Calculated properties

- Ag7PSe6 (space group P213): r²SCAN bulk modulus 42 GPa
- sulvanite-type Cu3TaS4: HSE calculated energy band gap 2.93 eV; vs measured: band gap 2.75 eV (sulvanite)
- orthorhombic CaSi2Se5 (space group No. 64): HSEsol calculated Eg (direct) 2.72 eV, ρ 3.67 g/cm^3, energy above the lowest-energy combination of other phases 26 meV atom⁻¹
- NaHf3TaC3Se2 (space group R3m): r²SCAN modulus of rigidity 93 GPa, Young's modulus (Y) 229 GPa
- tetragonal HoPt8 (space group No. 139), neutral Pt-site vacancy (V(Pt)), Pt-rich: r²SCAN defect formation energy 0.67 eV
- tetragonal MgIn2 (space group No. 139), (110)-oriented surface: r2SCAN+rVV10 vacuum work function 3.96 eV
- cubic Mg4TeSe3 (space group No. 215): DD-r2SCANH with spin-orbit coupling energy by which the lowest direct gap exceeds the band gap with the DD-r2SCANH functional 0.00 eV
- orthorhombic Ba4Ru3O10 (space group No. 64): r²SCAN bulk modulus 108 GPa; vs measured: bulk modulus 113.3 GPa (X-ray diffraction to 5.4 GPa)
- monoclinic Ba3PO2N2H (space group No. 15): r²SCAN magnetic moment per atom 0.00 μB per atom
- orthorhombic NaLiO (space group No. 62), (001)-oriented surface: r²SCAN surface formation energy 0.66 J m⁻²
- ScAlTiO5 (space group Pnma): HSE calculated Eg (direct) 4.85 eV, ρ 3.68 g/cm^3, energy above the lowest-energy combination of other phases 39 meV atom⁻¹
- tetragonal TeO2 (space group No. 92), (104)-oriented surface: r2SCAN+rVV10 IP 4.93 eV
- tetragonal La2Sn (space group No. 139), (110)-oriented surface: r2SCAN+rVV10 vacuum work function 3.26 eV
- In2IrO6 (space group P42/mnm): r2SCAN+rVV10 modulus of rigidity 52 GPa, Young's modulus (Y) 143 GPa
- tetragonal AlTaO4 (space group No. 86): r²SCAN V/N 12.8 Å³ per atom; vs measured: AlTaO4 (C2/m): volume 11.73 Å³/atom (diffraction)
- Rb2PrTe2Br (space group P-3m1): HSE (remark: 4f levels left out) calculated Eg (direct) 2.90 eV